Calculated properties

LiZn₆IO₄F₁₂ in Pmmm, #47, (010) surface plane / r²SCAN+rVV10 (remark: from the mean of two faces 0.8 eV apart) / IE (semilocal DFT): 8.54 eV / CBM depth below vacuum (semi-local functional): 6.87 eV
alpha-germanium monosulfide, (100) surface plane / r²SCAN+rVV10 / IE (semilocal DFT): 5.04 eV / CBM depth below vacuum (semi-local functional): 3.68 eV; vs experiment: GeS (Pnma): electron affinity = 4.11 eV (photoemission ionisation energy minus band gap); GeS (orthorhombic (GeS-type, Pnma)): ionisation energy = 5.7 eV (photoemission)
Rb₅CuSb₂ in R3̄m, #166, (101̄1) surface plane / r²SCAN+rVV10 / IE (semilocal DFT): 1.85 eV / CBM depth below vacuum (semi-local functional): 0.69 eV
LiBaTeF in P4/nmm, #129, (001) surface plane / r²SCAN+rVV10 (remark: a learned potential puts a cut that couldn't be used 0.08 J/m² lower) / IE (semilocal DFT): 3.51 eV / CBM depth below vacuum (semi-local functional): 0.47 eV
copper aluminum telluride (CuAlTe₂) in P4̄m2, #115, (001) surface plane / r²SCAN+rVV10 / IE (semilocal DFT): 4.58 eV / CBM depth below vacuum (semi-local functional): 3.43 eV
Ra₂Ba₂O(O₂)₃ in Pmma, #51, (401) surface plane / r²SCAN+rVV10 / IE (semilocal DFT): 3.54 eV / CBM depth below vacuum (semi-local functional): 0.56 eV
Ba₂SnB₆O₆S₆ in R3̄, #148, (011̄5) surface plane / r2SCAN meta-GGA / IE (semilocal DFT): 5.19 eV / CBM depth below vacuum (semi-local functional): 2.36 eV
CsMgAs in P4/nmm, #129, (001) surface plane / r²SCAN+rVV10 / IE (semilocal DFT): 1.52 eV / CBM depth below vacuum (semi-local functional): 0.15 eV